Compound	Space group	experiment	Theory	E<sub>f</sub> [eV atom⁻¹]
B11 TiAu	P4/nmm	-	HSE06	-0.42
rutile GeO2	P42/mnm	formation enthalpy = -580.1 kJ/mol (298.15 K)	HSE06+D3	-1.80
NbI5	P-1	NbI5 (phase not stated): formation enthalpy = -270.7 kJ/mol (298 K)	LDA	-0.42
CsLu<sub>7</sub>Se<sub>11</sub>	#64	-	PBEsol	-1.79
kagome CsTi<sub>3</sub>Bi<sub>5</sub>	-	-	vdW-DF3-opt2	-0.33
monoclinic aluminum molybdate	-	-	revPBE	-2.20
RbBa2P5O15	Pc	-	HSE06	-2.58
hexagonal Laves phase CaMg<sub>2</sub>	-	formation enthalpy = -39.4 kJ/mol, or -0.136 eV per atom (by acid solution calorimetry)	rev-vdW-DF2	-0.14
α-copper thiocyanate	-	-	HSEsol	0.14
L12 CoPt<sub>3</sub>	-	-	BLYP	-0.06
tetrapotassium hexaniobate	#33	-	HSE06	-2.67
BaV<sub>2</sub>O<sub>6</sub>·H<sub>2</sub>O	#19	-	PBE	-2.25